At the HSE06, corrected for spin-orbit coupling level, orthorhombic Ba$_2$BiInS$_5$ [Cmc2$_1$] shows a formation energy of -1.4 eV per atom.
According to r2SCAN+rVV10, corrected for spin-orbit coupling, orthorhombic Ba$_5$In$_4$Te$_4$S$_7$ [Imm2] has a formation energy of -1.6 eV per atom.
According to BLYP, ε-FeSi [P213] has a bulk modulus of 173 GPa. Measurements on it find a bulk modulus of 176 GPa (B20, single crystal, single-crystal X-ray diffraction).
According to optB86b-vdW, half-Heusler GdPdBi (remark: in its own antiferromagnetic order) has a net magnetic moment of 0.0 μB per atom.